Simulation summary

* μ-Nb7Ni6, +1% isotropic strain within the (0001) plane: CHGNet 0.3.0 (machine-learned potential) elastic strain energy 1.279 meV/atom, direction-averaged in-plane stress σ_ip (positive for tension) 1.407 GPa
* Ti2NbVN4 (C2/m), (100) biaxial strain, ε_∥ = +1.6%, ε_⊥ = 0: DFT (r2SCAN) N(E) within ~0.2 eV of E_F 0.453 states/eV per atom, elastic strain energy 9.649 meV/atom, direction-averaged in-plane stress σ_ip (positive for tension) 10.08 GPa
* ordered ZnSe0.5Te0.5 (P-4m2): DFT (PBEsol) atomic volume 25 Å³/atom
* fluorite IrO2 (Fm-3m): DFT (LDA) atomic volume 9 Å³/atom [experiment: IrO2 (P42/mnm): volume = 10.68 Å³/atom (diffraction)]
* W2TeO9 (P4/mmm): DFT (PBEsol) heat of formation -1.7 eV/atom
* Ba2SnO4 (I4/mmm): DFT (PBE) atomic volume 17 Å³/atom [experiment: volume = 16.17 Å³/atom (diffraction)]
* ordered Sn0.25Ge0.75Se (Pm): DFT (PBEsol) density 5.889 g/cm³, average nearest-neighbor distance ⟨d_NN⟩ 2.696 Å
* ordered MnSe0.5Te0.5 (P-6m2), +1% isotropic strain within the (11-20) plane: DFT (LDA) atomic volume 20 Å³/atom
* Ti2Ni2InP (R3m): DFT (PBE) polycrystalline shear modulus in the Voigt-Reuss-Hill approximation 64.93 GPa, polycrystalline Young's modulus (Hill) 167.7 GPa, elastic stiffness constant C11 218.2 GPa, elastic stiffness constant C12 94.01 GPa, elastic stiffness constant C13 88.36 GPa
* GaInAsN (Pmm2): PET-OMat-S (machine-learned potential) bulk elastic modulus 80 GPa
* ordered PtS0.5Se0.5Te (P3m1): DFT (LDA) N(E) within ~0.2 eV of E_F 0.308 states/eV per atom
* RbAu3Se2 (P-3m1): HSE06@PBE theoretical minimum direct band gap 2.648 eV
* ScAl2Sb3 (P-6m2): DFT (PBEsol) N(E) within ~0.2 eV of E_F 0.475 states/eV per atom
* YSc2N3 (P-3m1), -1.5% biaxial strain in the (0001) plane: DFT (PBEsol) a 3.208 Å, c-axis lattice parameter 8.032 Å, density 5.124 g/cm³, average nearest-neighbor distance ⟨d_NN⟩ 2.269 Å, shortest Sc–X distance (X in the first shell) 2.252 Å, first-shell Sc bond distance (max.) 2.254 Å
* W2MoSi6 (C2/m): DFT (r2SCAN) N(E) within ~0.2 eV of E_F 0.070 states/eV per atom
* BiSbO4 (Cmmm): WC average electron effective mass 0.37 m_0